Calculated properties

[PBEsol] GeSi2N4 (space group P21/m), -2% biaxial strain in the (001) plane: longest distance from Si to its first shell of neighbours = 1.739 Å, strain normal to the (001) plane = 1.551 %
[vdW-DF-C09] GaB3N3P (space group Cm): computed band gap = 1.05 eV
[HSE06@PBE] BaSrZrSnO6 (space group F-43m): computed smallest direct gap = 6.123 eV
[PET-OMat-S (machine-learned potential)] L12 Fe3Ga (space group Pm-3m), -1.6% strain applied along the [001] axis: energy relative to the unstrained cell = 0.436 meV/atom, uniaxial stress, positive in tension = -0.748 GPa
[PET-OMat-S (machine-learned potential)] Hg5STe4 (space group R3m): bulk modulus = 34 GPa
[PBE] CdCl2, ultrathin sheet: electron affinity = 4.16 eV
[MACE-MPA-0 (machine-learned potential)] Ca2CrO4 (space group I4/mmm), (001) in-plane biaxial strain of -1.5%: volume = 12.0 Å³ per atom
[PET-OMAD-S (machine-learned potential)] Pt2Ru2GeSi3 (space group Pm), +3% biaxial strain in the (001) plane: energy relative to the unstrained cell = 24.19 meV/atom, mean in-plane stress, positive in tension = 8.575 GPa
[rigid-ion Morse (force field)] Mg3Zn4O7 (space group Imm2): volume = 11.9 Å³ per atom
[SCAN] SnSi3 (space group P-3m1), in the GeSi3 lattice: computed band gap = 0.00 eV
[GW (G0W0@PBE)] In2GaAlP4 (space group P-4m2), (001) in-plane biaxial strain of -0.5%: computed smallest direct gap = 1.994 eV
[PBE] Ag2Co2AlGaO6 (space group Pmm2), FM: net moment = 0.51 μB per atom
[r²SCAN+rVV10] In3Te2S (space group I4/mmm), under 3 GPa pressure: volume = 26.0 Å³ per atom
[HSE06@PBE] Lu2Ge2O5 (space group P-3m1): computed band gap = 1.63 eV
[PBE] Fe3CoNi2P3 (space group Amm2): density = 7.301 g/cm³, mean distance to the nearest neighbour = 2.226 Å, lattice constant a = 3.445 Å, lattice constant b = 10.02 Å, lattice constant c = 5.756 Å, mean distance from the Fe site to its 11 nearest neighbours = 2.551 Å
[r²SCAN] NbSi3C2Ge2 (space group P3m1): volume = 16.1 Å³ per atom
[r²SCAN] rock salt SrS, ε = +3% along [001], all other strain components zero (remark: doubtful): mean electron mass = 0.43 electron masses
[EAM (force field)] Ru, (10-10) in-plane biaxial strain of -2.4% (remark: without LO-TO splitting): top optical phonon = 285 cm⁻¹
[rSCAN] Ti2PdAu (space group Pmm2): density of states within about 0.2 eV of the Fermi level = 0.942 states/eV per atom, mean Fermi velocity = 3.009 10⁵ m/s
[PBEsol] InAlSb2 (space group P3m1), ε = +2% along [11-20], all other strain components zero: energy relative to the unstrained cell = 3.171 meV/atom, uniaxial stress, positive in tension = 1.573 GPa
[r²SCAN] Li2ZrWO6 (space group R3): energy of formation = -2.81 eV per atom
[PBE0@PBE] wurtzite SnC: computed smallest direct gap = 2.154 eV
[PBE+SOC] MgMo4Al (space group C2/m), +2.4% (001) biaxial strain, out-of-plane dimension fixed: computed band gap = 0.00 eV
[r²SCAN] rhombohedral Al4C3, (0001) in-plane biaxial strain of +3%: hole mass (harmonic mean over directions) = 0.717 m_e, energy relative to the unstrained cell = 26.39 meV/atom, mean in-plane stress, positive in tension = 11.83 GPa
[PBE+D3(BJ)] InGaZnO4 (space group R3m), -3% strain applied along the [11-20] axis: mean electron mass = 0.20 electron masses [expt.: unstrained InGaZnO4 (R-3m): electron mass 0.2 m_e (Seebeck coefficient against carrier density)]
[PBEsol] InAlGa2As2P2 (space group Pm): hole mass (harmonic mean over directions) = 0.196 m_e
[PET-OMat-S (machine-learned potential)] Ni4Al3In (space group Im-3m): lowest optical phonon at the zone centre (negative if imaginary) = 83.77 cm⁻¹
[LDA] GeSiSb2Cl2 (space group Pmm2): density of states within about 0.2 eV of the Fermi level = 0.380 states/eV per atom
[PBEsol] YSc2Al2N5 (space group R3m): energy of formation = -1.62 eV per atom
[PBEsol] HgZn3S3Te (space group Cm), -0.75% uniaxial strain along [001]: volume = 22.5 Å³ per atom
[PBE] VSe2, sheet, +1% biaxial strain in its plane: net moment = 0.33 μB per atom
[PET-OMat-S (machine-learned potential)] NbP (space group Fm-3m): bulk modulus = 184 GPa [expt.: NbP (I41md): bulk modulus 207 GPa (synchrotron XRD in a diamond anvil cell)]